We ran DFT-PBEsol on Ni2SiSe4 (Fd-3m, No. 227) and found that its Poisson's ratio (Voigt–Reuss–Hill average) is 0.394. When the V-Mo compound V2Mo (P63/mmc, No. 194) (constrained to the Fe2Mo lattice) is calculated with DFT-PBEsol, the mean nearest-neighbour distance is 2.416 Å and the ⟨d⟩ from the V site to its 6 NNs is 2.326 Å. When the magnesium silver zirconium selenide MgAg2ZrSe4 (I-4, No. 82) (under biaxial strain of +3.6% in the (001) plane, other dimensions fixed) is calculated with DFT-PBEsol, the calculated band gap is 1.53 eV. When the Pd-In-Sn compound Pd4In3Sn3 (Pm, No. 6) is calculated with r²SCAN+D3(BJ), the near-Fermi-level density of states (DOS, window half-width ≈ 0.4 eV) is 0.348 states/eV per atom. We ran MACE-MPA-0 (machine-learned potential) on the Ta-Ru-Cu compound Ta3Ru4Cu (Pmmm, No. 47) (-2% uniaxial strain parallel to [001]) and found that its atomic volume is 15.1 Å^3/atom. We ran DFT (LDA) on NaCuSe (P63/mmc) and found that its atomic volume is 18.8 Å^3/atom. Experimentally, NaCuSe (P4/nmm) has a volume of 19.11 Å³/atom (diffraction). We ran PET-MAD-S 1.6 (machine-learned potential) on the Y-Pt compound Y2Pt (Pnma, No. 62) (+2% (100) biaxial strain) and found that its strain-induced change in total energy is 6.505 meV atom⁻¹ and its mean in-plane stress (negative in compression) is 1.994 GPa. We ran DFT-PBEsol on the tantalum tin selenide TaSnSe2 (P63/mmc, No. 194) and found that its lowest zone-center optical phonon frequency (negative if imaginary) is 12.43 cm-1.